Crystal & Space group & System & Functional & Average volume per atom [A^3/atom] & experiment \\
\hline
K & Im-3m, no. 229 & under biaxial strain of -1% in the (001) plane & r2SCAN+rVV10 & 74.1 & unstrained K (Im-3m): volume = 72.23 Å³/atom (78 K, diffraction) \\